Calculations on rhombohedral bismuth(III) telluride (Bi₂Te₃) (R3̄c, rhombohedral) with r2SCAN meta-GGA (remark: doubtful) yield an average high-frequency dielectric constant of 21.90 and a n_∞ (orientational average) of 4.680. When Bi2Te3 (R-3m) is measured, the electronic permittivity is 85 (single crystal, in the basal plane, infrared optics) and the refractive index is 9.2 (single crystal, at 11000 nm, 118 K, infrared).
With r2SCAN meta-GGA, we obtain for monoclinic KHClI (Pm, monoclinic) an average high-frequency dielectric constant of 2.401 and a n_∞ (orientational average) of 1.550.
Calculations on NaAgF2 (P21/m) (+1% uniaxial strain along [100]) with GGA-PBEsol (remark: doubtful) yield an average high-frequency dielectric constant of 3.344 and a n_∞ (orientational average) of 1.829.
Calculations on trigonal HfTi₂SiC₄ (P3m1, trigonal) with EV93 (remark: doubtful) yield an average high-frequency dielectric constant of 14.91 and a n_∞ (orientational average) of 3.861.
With r2SCAN meta-GGA, we obtain for monoclinic B₈P₃As₄Sb (Pm, monoclinic) (remark: doubtful) an average high-frequency dielectric constant of 9.402 and a n_∞ (orientational average) of 3.066.
With GGA-PBEsol, we obtain for triclinic ordered CaGaAlSe₁.₅S₂.₅ (P1, triclinic) (remark: doubtful: this method may have relaxed the cell to another structure than the given one) an average high-frequency dielectric constant of 5.737.
With GGA-PBEsol, we obtain for Zr4Pt4PbGeSn2 (Cm) (remark: doubtful) an average high-frequency dielectric constant of 17.79 and a n_∞ (orientational average) of 4.218.
With GGA-PBEsol, we obtain for cubic Cs₂RbRhCl₆ (Fm3̄m, cubic) (applied [110]–[001] shear of +1.5%) an average high-frequency dielectric constant of 3.172 and a n_∞ (orientational average) of 1.781.